Task: estimate the r2SCAN+D3(BJ)-ATM result for cubic Ag1 H6 Li1 Na1 Rh1 (space group No. 216).
Answer: volume 8.7 Å³ per atom

Task: estimate the PET-OMat-S (machine-learned potential) result for cubic Ga1 Y3 (space group No. 221).
Answer: volume 26.7 Å³ per atom

As measured, K1 Mg1 Sb1 (P4/nmm) has a volume of 31.65 Å³/atom (diffraction).
Q: What does DFT (PBEsol) give for hexagonal K1 Mg1 Sb1 (space group No. 194)?
A: The volume is 33.2 Å³ per atom.

Task: estimate the DFT (PBEsol) result for Ba2ZrGeO6 (space group Fm-3m).
Answer: volume 13.1 Å³ per atom